First-principles data

Compound & Space group & System & Theory & Remark & Result & lab value \\
\hline
ZrS2 (zirconium disulfide) & P2_1/c & (001) surface plane, 6.2-Å-thick slab & HSE06@PBE & - & computed E_g 2.18 eV & bulk ZrS2 (P-3m1): band gap 1.82 eV \\
W3TiSi2C6 & P31m & - & DFT-r2SCAN & - & volume 12.1 A^3/atom & - \\
NaLi2AgCl4 & R3m & - & DFT-PBE & - & volume 20.1 A^3/atom & - \\
Fe2Si (diiron silicide) & P-3m1 & (10-10) surface plane, 6.7-Å-thick slab & DFT-PBEsol & doubtful & magnetic moment 1.02 μB per atom & - \\
HfPtS2Se2 & Pm & atomically thin sheet, 2 monolayers & PBE+D3(BJ) & doubtful: the gap is so narrow that the bands may be inverted & conduction-band effective mass 0.51 m0 & - \\
InN & F-43m & - & DFT-PBEsol & - & volume 15.5 A^3/atom & InN (P63mc): volume 15.39 Å³/atom (diffraction) \\
MgTaNbO6 & P-421m & (100) surface, 4.7 Å film & DFT-r2SCAN & - & average nearest-neighbor distance 1.871 Å; film thickness (nucleus to nucleus) 4.392 Å; separation of the closest pair of atoms 1.789 Å & - \\
AuCuSn2 & P-3m1 & - & DFT-PBE & - & mean density of states in a window of roughly ±0.2 eV centred on E_F 0.340 states/eV per atom; Fermi-surface average of v_F 11.04 10⁵ m/s; G_H 26.43 GPa; Hill-averaged Young's modulus 71.08 GPa; elastic tensor component C11 101.8 GPa; elastic tensor component C12 67.77 GPa & - \\
Bi2SSeTe & R3m & atomically thin sheet, 2 monolayers & PBE+D3(BJ) & - & computed E_g 0.49 eV & - \\
CdAlInTe4 & I-4 & neutral Cd vacancy (V_Cd), 35-atom simulation cell & DFT-PBE & doubtful & cell spin magnetic moment 0.208 μ_B; largest local magnetic moment (spin contribution) 0.023 μ_B & - \\
Ca2InN & Cmcm & (001) surface plane, 10.0-Å-thick slab & DFT-r2SCAN & - & surface energy σ 0.69 J/m² & - \\
Na2HgSI & P4/mmm & - & DFT-PBE & - & volume 31.4 A^3/atom & - \\
Hf2ZrCN2 & I4/mmm & neutral C vacancy (V_C), 30-atom host supercell, chemical potentials taken from the elemental phases & SevenNet-0 (machine-learned potential) & - & formation enthalpy 1.56 eV & - \\
rock-salt YN & Fm-3m & (110) surface, 6.9 Å film & DFT-HSE06 & - & electron affinity χ 1.66 eV & - \\
Ca3SSe2 & P-6m2 & (11-20) surface plane, 10.2-Å-thick slab & DFT-PBE & - & ionization potential (IP) 4.62 eV & - \\
GeSi3 & P-4m2 & neutral O in an interstitial position (O_i), 32-atom simulation cell & DFT-PBEsol & - & computed maximum gap around the Fermi energy 0.499 eV; computed energy separation between the highest filled and lowest empty states 0.499 eV & - \\
Al2InGaTe2Se2 & C2 & - & AM05 & - & volume 26.8 A^3/atom & - \\
MgZnF4 & I4_1md & - & HSE06@PBE & - & computed E_g 7.26 eV & - \\
InS (indium monosulfide) & C2/m & atomically thin sheet, 2 monolayers & HSE06@PBE & - & ionization potential (IP) 6.25 eV & - \\
BaNCSCl & P2_1/m & - & optB86b-vdW & - & computed E_g 3.97 eV & - \\
LaYO3 (lanthanum yttrium oxide) & P2_1/m & (010) surface plane, 7.5-Å-thick slab & PBE0@PBE & - & computed E_g 5.03 eV & - \\
BN (boron nitride) & - & Sn at the B position (Sn_B) in a sheet, +1.6% in-plane biaxial strain, 1 in 16 substituted & DFT (LDA) & - & cell spin magnetic moment 1 μ_B; largest local magnetic moment (spin contribution) 0.527 μ_B & - \\
Ba2TiPbO6 & P4mm & - & SevenNet-0 (machine-learned potential) & - & elastic tensor component C44 62.20 GPa; Poisson's ratio (Voigt–Reuss–Hill average) 0.241; polycrystalline longitudinal sound velocity 5.121 km/s; isotropic aggregate V_S 2.989 km/s; θ_D^el 399.5 K & - \\
HfZrS4 & P2/m & sheet, 2 layers & PBE+D3(BJ) & - & average nearest-neighbor distance 2.545 Å; thickness between the outermost atoms 8.687 Å; mean interlayer distance 5.767 Å & - \\